Calculated properties

| compound | symmetry | case | experimental value | functional | remark | result |
|---|---|---|---|---|---|---|
| wurtzite LiBr | P63mc | - | LiBr (Fm-3m): volume 20.81 Å³/atom (diffraction) | PBEsol | - | atomic volume 24.9 Å3/atom |
| InGa$_{2}$Al$_{3}$P$_{6}$ | P31m | V$_\text{Al}^{×}$ center, 36-atom cell, μ$_{i}$ = μ$_{i}$(pure element) | - | PBE | - | E$_{f}$ 4.91 eV |
| Zn$_{5}$CdS$_{6}$ | P31m | - | - | PBE | - | highest Gamma-point phonon wavenumber of the calculated cell 318.8 cm⁻¹; mixing energy relative to CdS and ZnS in the P63mc structure 6.330 meV per atom |
| (110) L10 titanium aluminide surface | - | 8.0 Å thick film | - | LDA (VWN) | doubtful: it includes the strain energy of another functional's geometry | surface energy σ 1.93 J m⁻² |
| MnCdV2O7 | C2 | - | - | HSE06 | - | largest on-site spin moment 4.135 μ_B |
| (010) NbWGe$_{2}$Si$_{2}$ surface | Cm | 8.2 Å thick film | - | PBEsol | - | surface energy σ 2.49 J m⁻² |
| karrooite (MgTi2O5) | Cmcm | (001) surface, 15.0 Å film | - | revTPSS | - | electron affinity χ 3.62 eV |
| InAs | - | (110) film, about 11 Å thick, with Sb for the outermost As | - | PBE | - | electron affinity χ 4.12 eV |
| ordered In$_{0.25}$Ga$_{0.75}$N | P3m1 | O$_\text{N}$ center (site 1 of 4), 6.25% O doping | In0.25Ga0.75N (alloy, wurtzite, P63mc): band gap 2.71 eV (film, spectroscopic ellipsometry) | PBEsol | - | theoretical largest energy gap near the Fermi level 0.404 eV; theoretical energy separation between the highest filled and lowest empty states 0.000 eV |
| TiNbC$_{2}$ | P4/mmm | - | - | PBEsol | - | G$_{H}$ 221.9 GPa; VRH-averaged elastic modulus E 532.7 GPa; isotropic Poisson ratio (VRH) 0.200; polycrystalline longitudinal elastic wave velocity v$_{l}$ 9.533 km/s; S-wave velocity of the polycrystalline material 5.836 km/s; θ$_{D}$ from the mean sound velocity 876.0 K |
| Mg3Ru2 | P4132 | - | - | PBE | doubtful: it includes the strain energy of another functional's geometry | formation energy from the elements -0.12 eV/atom |
| ilmenite-type potassium metaantimonate | - | - | - | PBEsol | - | formation energy from the elements -1.73 eV/atom |